First-principles data

With LDA, we obtain for antifluorite K2S a volume per atom of 31.1 Å³ per atom. Experiment gives it a volume of 33.65 Å³/atom (diffraction).
With PET-OMat-S (machine-learned potential), we obtain for MnFe3 in C2/m (+2% biaxial strain in the (001) plane) a volume per atom of 11.2 Å³ per atom.